h-BN (space group P63/mmc), +1.5% uniaxial strain along [1-100]
functional: rev-vdW-DF2
cell volume per atom: 9.0 Å³/atom
experiment: unstrained BN (P63/mmc): volume 9.04 Å³/atom (diffraction)

Hf2ZrTiSi4 (space group Pm)
functional: SevenNet-0 (machine-learned potential)
cell volume per atom: 16.8 Å³/atom

Bi2RuAlO6 (space group R-3), +1% biaxial strain in the (0001) plane
functional: DFT (PBEsol)
cell volume per atom: 11.6 Å³/atom

Ca2InGaN2 (space group P4mm)
functional: SG4
cell volume per atom: 16.7 Å³/atom

PbCd4S5 (space group Imm2)
functional: PET-MAD-S 1.6 (machine-learned potential)
cell volume per atom: 27.1 Å³/atom

C54 TiGe2, +2% uniaxial strain along [100]
functional: r2SCAN meta-GGA
cell volume per atom: 16.1 Å³/atom
experiment: unstrained TiGe2 (Fddd): volume 15.97 Å³/atom (diffraction)

CaPt2GaSn (space group P4/nmm)
functional: r2SCAN meta-GGA
cell volume per atom: 20.6 Å³/atom

MgGeP2 (space group Cm)
functional: DFT (PBEsol)
cell volume per atom: 22.4 Å³/atom